Computed values

NbO2Br (space group Cmcm) | DFT (r2SCAN) | density ρ: 4.24 g/cc | E$_{compound}$ − E$_{competing}$ phases: 185 meV/atom | cohesive energy: 5.53 eV atom⁻¹
Tl$_2$HgSnSe$_4$ (space group No. 121) | DFT (r2SCAN) | heat of formation: -0.44 eV atom⁻¹
NO$_3$Cl (space group No. 4) | vdW-DF3-opt2 | density ρ: 2.02 g/cc
SnIBr (space group No. 62) | r2SCAN+rVV10 | net spin moment: 0.00 μB per atom
Sr2Nb2O5 (space group P4/mmm) | DFT (r2SCAN) | largest atomic magnetic moment: 0.61 μB | μ$_{0M}$: 0.00 T | abs(P(E$_F$)): 0.0 % | energy of the lowest non-ferromagnetic order relative to the ferromagnetic state: -14 meV per magnetic atom
Nb$_2$MoO$_3$ (space group No. 123) | DFT (r2SCAN) | Fermi velocity (RMS average): 5.45 10⁵ m/s
RuAl2 (space group Fddd) | DFT (r2SCAN) | density ρ: 6.24 g/cc | cohesive energy: 5.26 eV atom⁻¹; vs lab value: density 6.206 g/cm³ (X-ray)
Cs$_2$Nb$_3$TcO$_{12}$ (space group No. 160) | DFT (r2SCAN) | low-frequency dielectric constant: 57.6
ScPd4H2 (space group I4/m) | DFT (r2SCAN) | density ρ: 9.13 g/cc | E$_{compound}$ − E$_{competing}$ phases: 125 meV/atom | cohesive energy: 4.01 eV atom⁻¹ | total DOS at the Fermi energy: 0.41 per eV per atom
Rb4Ba5W7O28 (space group P2) | r2SCAN, of the electrons alone, at long wavelengths | refraction index: 1.706 | birefringence magnitude: 0.012
ThIrB (space group No. 198) | DFT (r2SCAN) | density ρ: 13.58 g/cc | E$_{compound}$ − E$_{competing}$ phases: 229 meV/atom | cohesive energy: 7.11 eV atom⁻¹ | total DOS at the Fermi energy: 0.58 per eV per atom
akimotoite (MgSiO$_3$) (space group No. 148) | hybrid DFT (HSE06) | low-frequency dielectric constant: 9.3; vs lab value: MgSiO3 (enstatite, Pbca): static permittivity 8.23
La4AsO4I (space group Cmmm) | r2SCAN+rVV10 | heat of formation: -3.16 eV atom⁻¹
CaSn (space group No. 123) | DFT (r2SCAN) | heat of formation: -0.69 eV atom⁻¹; vs lab value: CaSn (Cmcm): formation enthalpy -38 kcal/mol (298 K)
KSrP (space group No. 189) | r2SCAN+rVV10 | net spin moment: 0.00 μB per atom
Li$_2$SiO$_3$ (space group No. 40) | r2SCAN+rVV10 | net spin moment: 0.00 μB per atom
Ba$_4$Ti$_3$GeO$_{12}$ (space group No. 160) | DFT (r2SCAN) | net spin moment: 0.00 μB per atom
Ca3Ga2Ti3O12 (space group Ia-3d) | DFT (r2SCAN) | volume per atom: 12.1 A^3/atom
CaPtO2 (space group C2/m), temperature: 300, grain: 20 | Boltzmann equation in PET-MAD (on a structure that the potential relaxed and DFT didn't) | orientationally averaged κ$_{ph}$ at T = 300 K from the BTE with MLIP force constants: 21.50 W m-1 K-1 | largest principal value of the lattice thermal conductivity tensor at 300 K (machine learning interatomic potential, phonon BTE): 41.10 W m-1 K-1 | phonon thermal conductivity κ$_{ph}$ in the direction where it is lowest, from the Boltzmann equation with an ML potential at 300 K: 8.60 W m-1 K-1 | max-to-min anisotropy ratio of the phonon thermal conductivity at 300 K from BTE calculations with a machine-learned force field: 4.79 | average lattice thermal conductivity without isotope scattering at 300 K from the Boltzmann transport equation with a machine-learned interatomic potential: 21.70 W m-1 K-1 | MLIP-BTE average phonon linewidth normalized by frequency at 300 K: 1.5 %
LiBaSnGe (space group Cmcm) | DFT-PBEsol | ρ(300 K): 41.7 uOhm cm
SrTeO$_3$ (space group No. 1) | DFT (r2SCAN) | volume per atom: 17.4 A^3/atom; vs lab value: SrTeO3 (C2): volume 17.89 Å³/atom (295 K, diffraction)
CuPt-type PtAg | phonons alone in PBEsol, at 300 K | 300 K mean free path of conduction electrons: 29.1 nm
NaLi$_2$H$_3$ (space group No. 12) | DFT (r2SCAN) | density ρ: 1.10 g/cc | E$_{compound}$ − E$_{competing}$ phases: 42 meV/atom | cohesive energy: 2.24 eV atom⁻¹
Ba$_2$As (space group No. 166) | DFT (LDA) | volume per atom: 48.0 A^3/atom; vs lab value: Ba2As (I4/mmm): volume 38.07 Å³/atom (diffraction)
scheelite-type CaZnF$_4$ | DFT (r2SCAN) | high-frequency dielectric constant ε$_∞$ (r2SCAN): 2.27
BiBr (space group Pnma) | r2SCAN+rVV10 | heat of formation: -0.46 eV atom⁻¹
Si$_3$P$_2$ (space group No. 12), temperature: 300 | DFT (r2SCAN) | four-phonon scattering fraction for heat-carrying modes at 300 K from the Boltzmann transport equation with r2SCAN: 5 % | phonon mean free path at which the normalized cumulative κ$_L$ reaches 0.5 (BTE with r2SCAN, T = 300 K): 283.4 nm
PbO (space group No. 198) | r2SCAN+rVV10 | volume per atom: 19.0 A^3/atom; vs lab value: PbO (P4/nmm): volume 19.88 Å³/atom (300 K, diffraction)
Tl$_2$MgZrS$_4$ (space group No. 15) | hybrid DFT (HSE06) | calculated direct band gap: 1.59 eV
Ba2IrNbO6 (space group Fm-3m) | r2SCAN+rVV10 | wavenumber of the softest optical phonon: 125 cm⁻¹ | highest Γ-point phonon frequency including LO–TO splitting: 784 cm⁻¹
KSbP$_2$S$_6$ (space group No. 4) | r2SCAN+rVV10 | volume per atom: 24.0 A^3/atom; vs lab value: volume 24.63 Å³/atom (293 K, diffraction)
Li$_2$ZnIn$_2$ (space group No. 166) | DFT (r2SCAN) | net spin moment: 0.00 μB per atom